First-principles data

We ran DFT (PBEsol) on W2CSi (No. 31) and found that its lowest zone-center optical phonon frequency (negative if imaginary) is 83.94 cm-1. We ran r2SCAN+D3(BJ) on HfGeSe4 (No. 88) (uniaxial strain ε = +1.2% along [100]) and found that its calculated E_g is 0.0 eV. We ran MS-PBEl on ordered Mo0.5W0.5SiC2 (No. 156) and found that its formation energy from the elements is 0.3 eV per atom. We ran HSE06 hybrid DFT on Sr2Pd (I4/mmm) (remark: without LO-TO splitting) and found that its highest optical phonon frequency at Γ is 134 cm-1. We ran HLE16 on Ba4CaTe5 (I4/mmm) (remark: doubtful) and found that its conduction-band effective mass is 0.61 mₑ. We ran r2SCAN meta-GGA on A15 V3Pt (No. 223) (uniaxial strain ε = +1.5% along [110]) and found that its lowest zone-center optical phonon frequency (negative if imaginary) is 87.60 cm-1. We ran DFT (PBEsol) on WNbC2 (R3m) and found that its volume is 11 Å³ per atom. When Cu4HgO5 (No. 87) is calculated with DFT (PBEsol), the volume is 10 Å³ per atom. When Li4TiS4 (No. 121) is calculated with r2SCAN meta-GGA (remark: without LO-TO splitting), the highest optical phonon frequency at Γ is 500 cm-1. We ran PET-OMat-S (machine-learned potential) on CuGeP2 (No. 122) (-1% (001) biaxial strain) (remark: without LO-TO splitting) and found that its highest optical phonon frequency at Γ is 346 cm-1. We ran DFT (PBEsol) on HfFe5 (Cmmm) and found that its v_L (polycrystal) is 5.330 km/s, its polycrystalline transverse sound velocity is 2.687 km/s and its elastic-constant Debye temperature T_D is 388.7 K. We ran HISS on RuRhInSn (F-43m) and found that its compression modulus is 197 GPa. We ran r2SCAN meta-GGA on NbHfB2 (No. 38) (in the unit cell of NbWB2) and found that its near-Fermi-level density of states (DOS, window half-width ≈ 0.2 eV) is 0.320 states/eV per atom, its average v_F is 5.500 10⁵ m/s, its polarization-averaged intraband plasma energy is 5.250 eV and its ρ_0λ averaged over transport directions is 11.30 10⁻¹⁶ Ω m². When Ti3Ni2PdGe3 (Amm2) is calculated with DFT-LDA, the formation energy from the elements is -0.7 eV per atom. When TiMoRu3Co3 (P-4m2) is calculated with HSE06 hybrid DFT, the formation energy from the elements is 0.1 eV per atom. When tin(II) telluride (No. 62) is calculated with rVV10, the volume is 34 Å³ per atom. Experimentally, SnTe (Fm-3m) has a volume of 31.55 Å³/atom (diffraction). When TaV2Mo5 (No. 139) (in the unit cell of TaNb2Mo5) is calculated with HSE06 hybrid DFT, the near-Fermi-level density of states (DOS, window half-width ≈ 0.2 eV) is 0.498 states/eV per atom. We ran DFT-LDA on Sn3Si4C3 (No. 160) (+3% (0001) biaxial strain, out-of-plane dimension fixed) (remark: doubtful) and found that its near-Fermi-level density of states (DOS, window half-width ≈ 0.2 eV) is 0.175 states/eV per atom. We ran DFT (PBEsol) on Ca4Cl5F3 (No. 6) and found that its volume is 19 Å³ per atom. When Ag2TlBiCl6 (No. 146) (+3% (0001) biaxial strain, out-of-plane dimension fixed) is calculated with HSE06 hybrid DFT, the calculated E_g^dir is 4.197 eV. When Co2LiSn (No. 225) is calculated with DFT (PBEsol), the elastic stiffness constant C44 is 100.9 GPa, the ν_VRH is 0.281, the v_L (polycrystal) is 5.458 km/s, the polycrystalline transverse sound velocity is 3.014 km/s and the elastic-constant Debye temperature T_D is 430.6 K. When tetragonal rutile stannic oxide (-1.2% (100) biaxial strain) is calculated with r2SCAN+SOC, the volume is 12 Å³ per atom. Measurements on unstrained SnO2 (P42/mnm) find a volume of 11.92 Å³/atom (diffraction). We ran WC on MgYNi2P2 (No. 164) and found that its near-Fermi-level density of states (DOS, window half-width ≈ 0.2 eV) is 0.403 states/eV per atom. We ran r2SCAN meta-GGA on Y2CN2O2 (P63/mmc) (+0.75% uniaxial strain along [0001]) (remark: without LO-TO splitting) and found that its highest optical phonon frequency at Γ is 2224 cm-1. We ran r2SCAN+D3(BJ) on PtCl3I (No. 12) (remark: doubtful) and found that its static dielectric constant κ is 10. We ran r2SCAN meta-GGA on HfNb3Si2C6 (No. 156) and found that its formation energy from the elements is -0.1 eV per atom. We ran LAK on Ba2TaVN6 (No. 38) (remark: doubtful: it includes the strain energy of another functional's geometry) and found that its formation energy from the elements is -1.0 eV per atom. We ran DFT (PBEsol) on ordered Cd0.5Hg0.25Zn0.25Se (No. 160) (remark: doubtful) and found that its mean phonon thermal conductivity κ_ph at a temperature of 300 K is 1.741 W m⁻¹ K⁻¹, its c-axis κ_lat at 300 K is 1.036 W m⁻¹ K⁻¹ and its isotopically pure lattice thermal conductivity κ_pure at 300 K, averaged over x, y and z is 1.765 W m⁻¹ K⁻¹. When Cs4OBrI (No. 107) is calculated with HSE06 hybrid DFT, the calculated E_g^dir is 1.916 eV and the hole effective mass (harmonic mean over directions) is 1.046 mₑ. We ran r2SCAN meta-GGA on CoPt8 (No. 139) (+1.5% (001) biaxial strain) and found that its strain along the (001) plane normal is -1.956 %. We ran DFT (PBEsol) on TiNb3C2P2 (No. 156) and found that its elastic stiffness constant C33 is 405.9 GPa, its elastic stiffness constant C44 is 209.8 GPa, its ν_VRH is 0.230, its v_L (polycrystal) is 8.149 km/s, its polycrystalline transverse sound velocity is 4.826 km/s and its elastic-constant Debye temperature T_D is 676.1 K. When scheelite-type rubidium pertechnetate is calculated with DFT (PBEsol), the elastic stiffness constant C33 is 28.05 GPa, the elastic stiffness constant C44 is 11.08 GPa, the ν_VRH is 0.296, the v_L (polycrystal) is 2.972 km/s, the polycrystalline transverse sound velocity is 1.599 km/s and the elastic-constant Debye temperature T_D is 201.0 K.